At the r2SCANh level, spinel CuV₂S₄ shows a spin moment of Cu of 0.13 μB and a spin moment of V of 1.64 μB. According to BLYP, Ba2Cu3O4Cl2 in I4/mmm has a spin moment of Cu of 0.41 μB. As measured, it has an ordered moment of 0.61 μB (for Cu, 5 K, neutron powder diffraction). At the r2SCAN+D4 level, T′-neodymium cuprate (remark: 4f moments left out) shows a spin moment of Cu of 0.48 μB. Experiment gives Nd2CuO4 (I4/mmm) an ordered moment of 0.4 μB (single crystal, for Cu, 78 K, neutron diffraction). At the optB88-vdW level, monoclinic cupric oxide shows a spin moment of Cu of 0.00 μB. Experimentally, it has an ordered moment of 0.6 μB (for Cu, approximate). At the RPBE level, orthorhombic lithium copper vanadate in Imma (remark: it relaxed far from the starting structure) shows a spin moment of Cu of 0.56 μB. In experiments on it, the ordered moment is 0.31 μB (orthorhombically distorted inverse spinel, single crystal, for Cu, elastic neutron diffraction). At the HSE06+D3 level, cubic copper cadmium titanium oxide Cu₃CdTi₄O₁₂ in Im-3 shows a spin moment of Cu of 0.73 μB. At the r2SCAN+rVV10 level, Y-124 (Y124) shows a spin moment of Cu of 0.47 μB. At the revPBE+D3 level, orthorhombic copper sulfate in Pnma shows a spin moment of Cu of 0.59 μB. In the lab, it shows an ordered moment of 1 μB (powder, for Cu, neutron diffraction).